DFT results

Compound	Symmetry	Case	Method	Remark	Result	observed
Al2GaInO6	Cm	biaxially strained by +1% in the (001) plane, cell otherwise fixed	DFT-LDA	doubtful	strain energy Es 1.545 meV per atom	-
HfSn3O8	C222	-2.25% biaxial strain in the (001) plane	DFT (r2SCAN)	-	maximum distance from Hf to its first-shell neighbors 2.092 Å; perpendicular strain ε⊥ along the (001) normal 2.661 %	-
LiInOTe	Pmm2	-1.6% biaxial strain in the (001) plane	PBEsol+D3	-	computed electronic band gap 0.0 eV	-
TiSnSi2O8	Cmmm	-	DFT (r2SCAN)	doubtful	conduction-band effective mass 1.98 m₀	-
rhombohedral double perovskite TaBiBa2O6	-	-	DFT (PBE)	-	enthalpy of formation -2.5 eV/atom	-
alpha-lithium aluminum oxide	R-3m	-	GW (G₀W₀@PBE)	-	computed minimum direct energy gap 9.017 eV	-
Al2Pt3Co3	Fmmm	-	EAM (force field)	doubtful: it relaxed to a cell whose proportions differ from the given one's by over 8%	mean atomic volume 14 Å^3/atom	-
orthorhombic germanium monoselenide	-	-	DFT-LDA	doubtful: it relaxed to a cell whose proportions differ from the given one's by over 8%	mean atomic volume 21 Å^3/atom	volume 22.91 Å³/atom (diffraction)
Hg2Mg4SeSTe4	C2	-	revTPSS	doubtful: it includes the strain energy of another functional's geometry	enthalpy of formation -0.7 eV/atom	-
NbLi3S2Te2	Cmm2	-	DFT (PBEsol)	-	computed electronic band gap 1.2 eV	-
GaAuTe2	R3m	in the AuInTe2 lattice	DFT (PBE)	doubtful	density of states within about 0.2 eV of the Fermi energy 0.237 states/eV per atom	-
Pd2GeBi	Cm	-	DFT (PBE)	-	shortest Ge–neighbor distance in the first coordination shell 2.633 Å; maximum distance from Ge to its first-shell neighbors 2.934 Å	-